SnSi3 (P-4m2) | LAK | bulk modulus: 77 GPa
SrBi3 (Pm-3m), same cell size and shape as CaBi3 | DFT (PBEsol) | bulk modulus: 58 GPa
Sc5InN6 (P4/mmm) | PET-OMat-S+D3(BJ) (machine-learned potential) | bulk modulus: 197 GPa
YScGaN3 (P3m1) | PET-OMAD-S (machine-learned potential) | bulk modulus: 187 GPa
alpha-PbO2-type stannic oxide (Pbcn) | DFT (PBEsol) | bulk modulus: 183 GPa [measured: bulk modulus = 199 GPa (powder, X-ray diffraction in a diamond anvil cell)]
YSc2N3 (Immm) | DFT (PBE) | bulk modulus: 181 GPa
ZrAlMo4N6 (P-3m1) | SevenNet-0 (machine-learned potential) | bulk modulus: 342 GPa
PtCoGeSi (Pmc2_1) | SevenNet-0 (machine-learned potential) | bulk modulus: 137 GPa